## MgCd$_2$Se$_3$ (P2$_1$, No. 4), ε_[010] = -0.5%, uniaxial
r2SCAN results
directionally averaged hole effective mass (harmonic mean): 0.396 m0
strain-induced change in total energy: 0.095 meV/atom
uniaxial stress σ (positive in tension): -0.217 GPa

## NaHF$_2$ (R-3m, No. 166)
PBEsol results
c-axis length: 13.77 Å
mass density: 2.160 g/cm³
average nearest-neighbor distance ⟨d$_{NN}$⟩: 1.435 Å
measured: a = 3.468, c = 13.76 Å (298 K, X-ray powder diffraction with a tungsten internal standard), density 2.14 g/cm³